DFT results

Crystal, Symmetry, System, Theory, Remark, Result, experimental value
Lu3Zr, "Pm-3m, cubic", on the lattice of Sc3Zr, DFT (LDA), -, DOS near E_F (about ±0.2 eV) 0.977 states/eV per atom; Fermi-surface average of v_F 3.764 10⁵ m/s, -
MnRhPtSn, F-43m, -, DFT-HSE06, -, magnetic moment 1.3 Bohr magnetons per atom, -
GdSH, "P63/mmc, hexagonal", -, DFT-r2SCAN, -, hole effective mass m_h* harmonically averaged over directions 0.205 m_e; polycrystalline shear modulus in the Voigt-Reuss-Hill approximation 70.21 GPa; Hill-averaged Young's modulus 168.3 GPa; C11 195.8 GPa; C12 51.40 GPa; C13 43.18 GPa, -
wurtzite GaSb, P63mc, -, DFT-HSE06, -, computed bandgap energy 0.8 eV, "GaSb (P63mc): band gap 0.84 eV (nanostructure, monochromated valence EELS onset)"
Zr3MoRu2, "P4/mmm, tetragonal", -, DFT-r2SCAN, -, DOS near E_F (about ±0.2 eV) 0.665 states/eV per atom, -
MgLa2SiO6, "I4/m, tetragonal", +2.4% biaxial strain in the (001) plane, PBEsol+D3(BJ), -, average volume per atom 11 Å³ per atom, -
titania-II, -, +1.2% uniaxial strain along [010], rev-vdW-DF2, -, computed lowest direct band-gap energy E_dir 2.644 eV, "unstrained TiO2 (anatase, I41/amd): smallest direct gap 3.5 eV"
FeIr3, "P4/mmm, tetragonal", +1.2% biaxial strain in the (110) plane, TM, -, DOS near E_F (about ±0.4 eV) 1.042 states/eV per atom; maximum local spin moment 2.734 μB; strain energy per atom 8.125 meV atom⁻¹; average of the two in-plane principal stresses (tension taken as positive) 7.822 GPa, -
Pb5Se4Te, "R-3m, rhombohedral", at 2 GPa, DFT (LDA), -, computed bandgap energy 0.4 eV, -
KRbLaYTe2S2, "P2/m, monoclinic", -, MACE-MPA-0 (machine-learned potential), -, ΔE_f -1.6 eV atom⁻¹, -
AgPF4, "P4/mmm, tetragonal", -, DFT-HSE06, -, computed bandgap energy 2.9 eV, -
L12 TaRh3, "Pm-3m, cubic", -, PET-OMAD-S (machine-learned potential), without LO-TO splitting, highest phonon wavenumber at q = 0 (without LO–TO splitting) 224 cm-1, -